Computed values

According to AM05, Rb2MnSe2 (space group Ibam) (+2.4% biaxial strain parallel to (100), zero out-of-plane strain) has a maximum local spin moment of 4.421 Bohr magnetons.

According to PBEsol, VTaO4 (space group Cmmm) (at 15 gigapascals) (remark: doubtful) has a maximum local spin moment of 1.580 Bohr magnetons.

At the vdW-DF-cx level, Co2RhNiP2 (space group P-62m) (at 5 gigapascals) shows a maximum local spin moment of 0.139 Bohr magnetons.

At the WC level, anatase VO2 (space group I41/amd) (on the lattice of NbO2) shows a maximum local spin moment of 1.119 Bohr magnetons.

At the PBE level, BiFe2SbO6 (space group Cm) (-2% biaxial strain in the (100) plane) shows a maximum local spin moment of 3.907 Bohr magnetons, a strain energy of 5.451 meV per atom and a mean biaxial stress (tension positive) of -2.813 GPa.

At the PBE+U level, RbCa2V3O10 (space group P4/mmm) shows a maximum local spin moment of 0.000 Bohr magnetons.

According to PBE, FeNi2Cd3 (space group Fd-3m) has a maximum local spin moment of 2.860 Bohr magnetons.

At the PBE+U level, Ag2MnTlF7 (space group Imma) shows a maximum local spin moment of 4.610 Bohr magnetons.

According to PBE, CaMnO2 (space group R-3m) (remark: not the ground state) has a maximum local spin moment of 4.450 Bohr magnetons.

According to LDA+U, MnGeO4 (space group Cmmm) (remark: not the ground state) has a maximum local spin moment of 2.908 Bohr magnetons.

At the HSE06 level, orthorhombic ferrous selenide (space group Cmme) (+1.5% isotropic strain within the (001) plane) shows a maximum local spin moment of 3.202 Bohr magnetons.

At the LDA level, Pb2TiTaO6 (space group P4/mmm) (+1% uniaxial strain along [100], other dimensions held) (remark: doubtful) shows a maximum local spin moment of 0.001 Bohr magnetons.

In experiments on LiCoPO4 (olivine, orthorhombic, Pnma), the ordered moment is 3.54 μB (single crystal, for Co, 2 K, single-crystal neutron diffraction). At the rev-vdW-DF2 level, lithium cobalt(II) phosphate (space group I-4) shows a maximum local spin moment of 2.552 Bohr magnetons and a ΔE relative to Pnma of -8.08 meV per atom.

According to LDA (VWN), a sheet of MnBiSbSe4 has a maximum local spin moment of 4.273 Bohr magnetons.

At the PBE+U level, EuNb6Sn4Ge (space group R-3m) shows a maximum local spin moment of 6.690 Bohr magnetons.

At the r²SCAN level, Cs4SrMn3F12 (space group R-3m) shows a maximum local spin moment of 4.610 Bohr magnetons.

According to PBE+U, KTl2VF6 (space group P-1) has a maximum local spin moment of 1.890 Bohr magnetons.

Experimentally, CaCoSi2O6 (C2/c) has an ordered moment of 3.3 μB (for Co, give or take 0.15, by neutron diffraction, on a powder). At the PBEsol level, CaCoSi2O6 (space group C2/c) (+2% uniaxial strain along [010], other dimensions held) shows a maximum local spin moment of 2.609 Bohr magnetons, a strain energy of 1.864 meV per atom and a uniaxial normal stress (compression negative) of 3.166 GPa.

At the PBEsol level, Ba3IrMn2O9 (space group R3m) (-4.5% biaxial strain parallel to (0001), zero out-of-plane strain) shows a maximum local spin moment of 2.107 Bohr magnetons, a strain energy of 55.01 meV per atom and a mean biaxial stress (tension positive) of -16.69 GPa.

According to r²SCAN, HgCoAlO4 (space group Imma) has a maximum local spin moment of 0.000 Bohr magnetons.

According to r²SCAN, LiPdCoF6 (space group P42nm) has a maximum local spin moment of 2.860 Bohr magnetons.

According to PBE, NaMnH3 (space group Pm-3m) (remark: not the ground state) has a maximum local spin moment of 3.683 Bohr magnetons.

At the PBEsol level, Mn2FeTe3 (space group R-3c) (+1.5% isotropic strain within the (0001) plane) shows a maximum local spin moment of 3.135 Bohr magnetons and a mean biaxial stress (tension positive) of 1.548 GPa.

At the rSCAN level, a 2D form of CrPSe4 shows a maximum local spin moment of 3.025 Bohr magnetons.